First-principles data

Within r²SCAN, intermetallic Ta₄Nb₃W (No. 53) is found to have an electric field gradient Vzz at W of -2.76 ×10²¹ V/m² and an EFG asymmetry parameter η at the W site of 0.91.
Within r²SCAN, intermetallic Y₄MgAgZn₂ (No. 166) is found to have an imaginary dielectric function ε2 (interband only) at 3 eV of 11 and an imaginary dielectric function ε2 (interband only) at 5 eV of 4.1.
intermetallic Zn₆Ga₈Al (No. 162) was studied in r²SCAN, where its average Bader charge of Zn equals -0.17 e, its average Bader charge of Ga equals 0.03 e and its average Bader charge of Al equals 0.73 e.
HfZr2Co2 (P4/mbm) was studied in r²SCAN, where its shortest Zr–Co bond length equals 2.68 Å and its shortest Hf–Co bond length equals 2.85 Å.
Within r²SCAN shifted to the HSE06 gap, FeTeS (No. 31) is found to have a calculated offset of the absorption onset above the band gap of 0.21 eV, a direct optical absorption onset E_onset at 10 μm⁻¹ of 1.91 eV, an α at 589 nm (direct transitions only) of 26 per μm and a limiting efficiency of a 0.5-micrometre-thick solar cell based on the direct absorption spectrum of 25.9 %.
Within r²SCAN+rVV10, C₆H₃N₃O₂S (No. 14) is found to have an effective mass of electrons of 7.60 m_0.
Within r²SCAN+U, Sr₂Mn(PO₄)(P₂O₇) (No. 14) is found to have a shear modulus μ of 41.9 GPa, an E of 104 GPa, a Poisson ratio of 0.24, a theoretical density of 3.85 g cm⁻³, a modulus of hydrostatic compression of 66.4 GPa and a Ranganathan–Ostoja-Starzewski anisotropy index of 0.36.
Within r²SCAN+rVV10, C13H14Cl2N2O2RuS (P-1) is found to have an average Bader charge of Cl of -0.63 e.
Within r²SCAN+rVV10, C5H7Cl2NO2 (P21/c) is found to have a mean atomic volume of 10.8 Å3/atom. Experiment gives it a volume of 11.33 Å³/atom (173 K, diffraction).
Rb2LiAmBr6 (Fm-3m) was studied in r²SCAN+rVV10, where its heat of formation equals -1.89 eV/atom.
intermetallic Hf₂ZrCo (No. 123) was studied in r²SCAN, where its Zr quadrupolar coupling constant CQ (absolute value) equals 0.943 MHz, its highest NQR transition frequency for Zr equals 0.283 MHz, its electric field gradient Vzz at Co equals -1.72 ×10²¹ V/m², its EFG asymmetry parameter η at the Co site equals 0.00, its Co quadrupolar coupling constant CQ (absolute value) equals 17.5 MHz and its highest NQR transition frequency for Co equals 3.75 MHz.
SrIrF5 (C2/c) was studied in r²SCAN, where its average Bader volume per Sr atom equals 16.9 Å3, its average Bader volume per Ir atom equals 14.7 Å3 and its average Bader volume per F atom equals 16.1 Å3.
intermetallic V₄Cr (No. 166) was studied in r²SCAN, where its electric field gradient Vzz at Cr equals -0.01 ×10²¹ V/m².
Within r²SCAN, Co₆GeB₂ (No. 71) is found to have an average Bader volume per Co atom of 10.1 Å3, an average Bader volume per Ge atom of 11.9 Å3 and an average Bader volume per B atom of 7.1 Å3.
Within r²SCAN + spin-orbit coupling, MoSAt (F-43m) is found to have a spin splitting ΔEVB of 99 meV, a SOC-induced conduction-band spin splitting of 6 meV and a CB spin-splitting coefficient α of 0.21 eV Å.
intermetallic Ca₂NiCu₄Ga₃ (No. 115) was studied in r²SCAN, where its ρλ product along the least favorable axis equals 19.0 ×10⁻¹⁶ Ω m².